DFT results

We ran r2SCAN+rVV10 on hexagonal GaNi₃Te₂ (space group P6₃/mmc) and found that its volumetric mass density is 8.49 g/cm³, its energy relative to the most stable decomposition products is 87 meV/atom, its atomisation energy per atom is 4.02 eV atom⁻¹ and its N(EF) is 0.52 per eV per atom.

When monoclinic AlInNa₂Sn₄ (space group P2₁) is calculated with DFT (r2SCAN), the atomic volume is 28.7 Å3/atom.

We ran DFT (r2SCAN) on Mg2Be2Al2Te7 (space group C2) and found that its total magnetic moment per atom is 0.00 Bohr magnetons per atom.

We ran MPB, on r2SCAN with the gap of HSE06 on orthorhombic Ba₂Bi₂Nb₂O₁₂Ti (space group Fmm2) and found that its minimum waveguide pitch (two guides, λ = 450 nm) is 593 nm.

When AlSiAsO5 (space group C2/c) is calculated with DFT (r2SCAN), the atomic volume is 12.7 Å3/atom.

We ran DD-RSH-CAM on magnesium aluminate spinel and found that its computed energy gap is 9.32 eV.

When orthorhombic Al₁₀CuNi₂Zn₂ (space group Amm2) is calculated with DFT (PBEsol), the atomic volume is 15.3 Å3/atom.

In the lab, NaInS2 (R-3m) shows a volume of 20.76 Å³/atom (diffraction). We ran hybrid DFT (HSE06) on NaInS2 (space group R-3m) and found that its atomic volume is 21.0 Å3/atom.